First-principles data

| Compound | Symmetry | System | Method | Result | experiment |
|---|---|---|---|---|---|
| ordered W0.5Mo0.5S2 | - | two-dimensional (2D) nanosheet, -0.75% in-plane uniaxial strain perpendicular to the shortest lattice vector | HSE06@PBE | calculated VBM–CBM gap 2.4 eV | - |
| ordered W0.75Mo0.25S2 | P-6m2 | - | GFN1-xTB (tight binding) | cell volume per atom 17 Å³/atom | - |
| YNi2Si2 | I4/mmm | -2% uniaxial strain along [001] | DFT (PBEsol) | cell volume per atom 14 Å³/atom | unstrained YNi2Si2 (I4/mmm): volume = 14.97 Å³/atom (diffraction) |
| Zr3Ti3MoN7 | Cm | - | DFT (PBE) | cell volume per atom 11 Å³/atom | - |
| WMoS2Se2 | Pm | +3% [100] uniaxial strain | PBE+D3(BJ) | longest W–neighbour distance in the first coordination sphere 2.548 Å; avg. transverse strain εT -0.633 % | - |
| AlB7N8 | P-6m2 | - | PBE+D3(BJ) | length of lattice vector a 2.610 Å; lattice parameter c 26.87 Å; density 2.249 g cm⁻³; average nearest-neighbor distance ⟨dNN⟩ 1.507 Å | - |
| ordered Ge0.5Si0.5C | R3m | P = 4 GPa | PBE+D3(BJ) | cell volume per atom 11 Å³/atom | - |
| TaWN2 | P3m1 | - | PET-OMat-S (machine-learned potential) | heat of formation -0.4 eV/atom | - |
| Fe2Co3Au3 | Pmmm | - | PET-OMat-S (machine-learned potential) | Hill shear modulus 61.43 GPa; modulus of elasticity (Hill average) 163.7 GPa | - |
| InGaBi2 | R3m | on the lattice of InGaSb2 | TPSS | total density of states (TDOS) at EF 0.082 states/eV per atom | - |
| Al2PSb | R3m | -1% biaxial strain in the (0001) plane | GW (G0W0@PBE) | calculated VBM–CBM gap 1.1 eV | - |
| ZrTiSiGe | Pm | +0.75% (001) biaxial strain | DFT (PBEsol) | cell volume per atom 17 Å³/atom | - |